Computed values

| Compound | Space group | Case | observed | Functional | Result |
|---|---|---|---|---|---|
| Co6NiAg6Si2 | Fd-3m, cubic | - | - | PBE | lattice parameter a 11.95 Å |
| Pb2Cd3S4Se | Imm2 | - | - | PBEsol | lattice parameter a 4.242 Å; length of lattice vector b 4.296 Å; lattice constant c 31.87 Å; density 5.484 g/cm^3; mean nearest-neighbour (NN) spacing 2.632 Å; shortest bond length from Pb to its first coordination sphere 2.810 Å |
| rubidium telluride | P63/mmc, hexagonal | at p = 1.5 GPa | Rb2Te (phase not stated) at ambient pressure: density 3.62 g/cm³ (pycnometric) | LDA | lattice parameter a 5.800 Å; lattice constant c 7.307 Å; density 4.657 g/cm^3; mean nearest-neighbour (NN) spacing 3.450 Å; shortest bond length from Te to its first coordination sphere 3.349 Å; longest Te–neighbour distance in the first coordination sphere 3.815 Å |
| Cd3SeTe2 | P-3m1, trigonal | at p = 1 GPa | - | PBE | lattice parameter a 4.182 Å; lattice constant c 10.41 Å; density 7.070 g/cm^3; mean nearest-neighbour (NN) spacing 2.949 Å; ⟨dNN⟩ (Cd site, 6-fold coordination) 2.975 Å |
| InGa4As5 | R3m, rhombohedral | at p = 2 GPa | - | PBEsol | lattice parameter a 4.022 Å; lattice constant c 49.40 Å; density 5.531 g/cm^3; mean nearest-neighbour (NN) spacing 2.441 Å; shortest bond length from In to its first coordination sphere 2.540 Å; longest In–neighbour distance in the first coordination sphere 2.600 Å |
| LaFe12Si6 | R-3m, rhombohedral | - | - | PBE | lattice parameter a 10.51 Å; lattice constant c 7.922 Å |
| La5YO9 | P3m1, trigonal | - | - | PBE | lattice parameter a 3.898 Å; lattice constant c 18.39 Å; density 6.362 g/cm^3; mean nearest-neighbour (NN) spacing 2.402 Å; shortest bond length from La to its first coordination sphere 2.339 Å; longest La–neighbour distance in the first coordination sphere 2.766 Å |
| GeSiCSn | P3m1, trigonal | - | - | PBE | lattice parameter a 3.767 Å; lattice constant c 12.40 Å; density 5.043 g/cm^3; mean nearest-neighbour (NN) spacing 2.196 Å; shortest bond length from C to its first coordination sphere 1.899 Å; longest C–neighbour distance in the first coordination sphere 2.283 Å |
| InCuH2O2 | C2, monoclinic | - | - | PBEsol | lattice parameter a 8.342 Å; lattice constant c 2.854 Å; density 5.167 g/cm^3; mean nearest-neighbour (NN) spacing 1.368 Å; conventional unit cell angle β 90.66 deg |
| WMoSe4 | - | sheet | - | PBE | lattice parameter a 3.319 Å; length of lattice vector b 5.749 Å; mean nearest-neighbour (NN) spacing 2.543 Å; z_max − z_min of the atomic positions 3.349 Å; shortest bond length from Se to its first coordination sphere 2.541 Å; longest Se–neighbour distance in the first coordination sphere 2.547 Å |
| BaMnGe | P4/nmm, tetragonal | under biaxial strain of -0.8% in the (001) plane | unstrained BaMnGe (P4/nmm): a = 4.5, c = 7.92 Å (diffraction) | PBE | lattice parameter a 4.294 Å; lattice constant c 9.591 Å; density 4.974 g/cm^3; mean nearest-neighbour (NN) spacing 2.815 Å; shortest bond length from Mn to its first coordination sphere 2.549 Å; longest Mn–neighbour distance in the first coordination sphere 2.549 Å |
| ScInO3 | R-3, rhombohedral | under biaxial strain of +1% in the (0001) plane | - | PBEsol | lattice parameter a 5.511 Å; lattice constant c 15.08 Å; density 5.220 g/cm^3; mean nearest-neighbour (NN) spacing 2.081 Å; shortest bond length from In to its first coordination sphere 2.187 Å; longest In–neighbour distance in the first coordination sphere 2.199 Å |
| SrMnSbF | P4/nmm | -0.75% biaxial strain in the (001) plane | - | r2SCAN | lattice parameter a 4.293 Å; lattice constant c 9.559 Å; density 5.341 g/cm^3; mean nearest-neighbour (NN) spacing 2.626 Å; shortest bond length from Mn to its first coordination sphere 2.736 Å; longest Mn–neighbour distance in the first coordination sphere 3.035 Å |
| GaAl6As5Sb2 | R3m, rhombohedral | - | - | PBEsol | lattice parameter a 4.114 Å; lattice constant c 70.62 Å; density 4.089 g/cm^3; mean nearest-neighbour (NN) spacing 2.486 Å |
| Ge7Si3 | R3m, rhombohedral | under biaxial strain of +1.5% in the (0001) plane | - | PBEsol | lattice parameter a 4.024 Å; lattice constant c 48.27 Å; density 4.363 g/cm^3; mean nearest-neighbour (NN) spacing 2.429 Å; shortest bond length from Si to its first coordination sphere 2.405 Å; longest Si–neighbour distance in the first coordination sphere 2.445 Å |
| Cd3In | Immm, orthorhombic | +0.8% strain applied along the [100] axis | - | PBEsol | lattice parameter a 2.949 Å; length of lattice vector b 5.539 Å; lattice constant c 11.09 Å; density 8.292 g/cm^3; mean nearest-neighbour (NN) spacing 2.949 Å; shortest bond length from In to its first coordination sphere 2.949 Å |
| Ba3SrO4 | Pm-3m, cubic | - | - | PBE | lattice parameter a 5.485 Å; density 5.671 g/cm^3; mean nearest-neighbour (NN) spacing 2.743 Å; shortest bond length from O to its first coordination sphere 2.743 Å; longest O–neighbour distance in the first coordination sphere 2.743 Å |
| hafnium titanate | C2/m, monoclinic | +3% strain applied along the [010] axis | unstrained HfTiO4 (Pbcn): density 7.21 g/cm³ | PBEsol | lattice parameter a 10.60 Å; length of lattice vector b 3.994 Å; lattice constant c 7.717 Å; density 6.342 g/cm^3; mean nearest-neighbour (NN) spacing 1.965 Å; shortest bond length from Hf to its first coordination sphere 2.043 Å |
| FeNiHg4 | P6222, hexagonal | - | - | PBE | lattice parameter a 5.386 Å; lattice constant c 13.95 Å |
| Ga2CrO5 | Cmcm | - | - | PBE+U | lattice parameter a 3.663 Å; length of lattice vector b 9.963 Å; lattice constant c 9.880 Å |
| LuRe6Sn6 | P6/mmm, hexagonal | under biaxial strain of +2.4% in the (0001) plane | - | PBEsol | lattice parameter a 5.595 Å; lattice constant c 9.099 Å; density 13.49 g/cm^3; mean nearest-neighbour (NN) spacing 2.819 Å; shortest bond length from Lu to its first coordination sphere 3.108 Å; longest Lu–neighbour distance in the first coordination sphere 3.590 Å |
| Hg2P3Cl | C2/c | +0.8% uniaxial strain along [100] | Hg2P3Cl (C2/c): a = 7.834, b = 8.844 Å (crystal structure refinement, on the paper's own axes) | PBEsol | lattice parameter a 7.920 Å; length of lattice vector b 8.781 Å; lattice constant c 7.568 Å; density 6.759 g/cm^3; mean nearest-neighbour (NN) spacing 2.415 Å; shortest bond length from Hg to its first coordination sphere 2.458 Å |
| YFe2B2 | I4/mmm, tetragonal | - | a = 3.546, c = 9.555 Å (CeAl2Ga2 type) | PBE | lattice parameter a 3.607 Å; lattice constant c 9.431 Å; density 6.014 g/cm^3; mean nearest-neighbour (NN) spacing 2.190 Å; shortest bond length from Fe to its first coordination sphere 1.999 Å; longest Fe–neighbour distance in the first coordination sphere 1.999 Å |
| Y2GaAs3 | P-6m2, hexagonal | - | - | PBEsol | lattice parameter a 3.956 Å; lattice constant c 10.04 Å; density 5.761 g/cm^3; mean nearest-neighbour (NN) spacing 2.809 Å |
| Sr2Ag5Zn5 | P6mm, hexagonal | under biaxial strain of +0.5% in the (0001) plane | - | PBE | lattice parameter a 5.767 Å; lattice constant c 8.702 Å; density 6.900 g/cm^3; mean nearest-neighbour (NN) spacing 2.788 Å; shortest bond length from Sr to its first coordination sphere 3.330 Å; longest Sr–neighbour distance in the first coordination sphere 3.670 Å |
| MoSiC2 | P3m1, trigonal | under biaxial strain of +4.5% in the (11-20) plane | - | PBEsol | lattice parameter a 3.182 Å; lattice constant c 17.21 Å; density 5.089 g/cm^3; mean nearest-neighbour (NN) spacing 1.951 Å; shortest bond length from Si to its first coordination sphere 1.893 Å; longest Si–neighbour distance in the first coordination sphere 2.008 Å |
| Ti4AlN3 | P63/mmc | +1.5% uniaxial strain along [0001] | unstrained Ti4AlN3 (P63/mmc): a = 2.991, c = 23.396 Å (diffraction), density 4.76 g/cm³ | PBEsol | lattice parameter a 2.956 Å; lattice constant c 23.62 Å; density 4.840 g/cm^3; mean nearest-neighbour (NN) spacing 2.172 Å; shortest bond length from Al to its first coordination sphere 2.850 Å; longest Al–neighbour distance in the first coordination sphere 2.956 Å |
| Ta3Nb2Ru5 | P4/mmm, tetragonal | - | - | PBEsol | lattice parameter a 3.025 Å; lattice constant c 16.96 Å; density 13.20 g/cm^3; mean nearest-neighbour (NN) spacing 2.700 Å; shortest bond length from Ru to its first coordination sphere 2.666 Å; longest Ru–neighbour distance in the first coordination sphere 3.214 Å |
| Ti2NBr | P-6m2 | -1% biaxial strain in the (0001) plane | - | PBEsol | lattice parameter a 3.035 Å; lattice constant c 6.490 Å; density 6.083 g/cm^3; mean nearest-neighbour (NN) spacing 2.284 Å; shortest bond length from Br to its first coordination sphere 2.638 Å; longest Br–neighbour distance in the first coordination sphere 2.638 Å |
| Mo3ScN | Pm-3m, cubic | at p = 1.5 GPa | - | PBEsol | lattice parameter a 4.142 Å; density 8.104 g/cm^3; mean nearest-neighbour (NN) spacing 2.243 Å; ⟨dNN⟩ (Mo site, 2-fold coordination) 2.071 Å |
| Mo3ReS8 | Pmm2, orthorhombic | -1% strain applied along the [100] axis | - | PBE+D3(BJ) | lattice parameter a 3.101 Å; length of lattice vector b 12.06 Å; lattice constant c 5.461 Å; density 5.938 g/cm^3; mean nearest-neighbour (NN) spacing 2.389 Å; shortest bond length from Mo to its first coordination sphere 2.392 Å |
| Sn3CuO4 | R3m, rhombohedral | at p = 1 GPa | - | rev-vdW-DF2 | lattice parameter a 3.735 Å; lattice constant c 32.73 Å; density 6.092 g/cm^3; mean nearest-neighbour (NN) spacing 2.125 Å; ⟨dNN⟩ (Cu site, 4-fold coordination) 2.116 Å |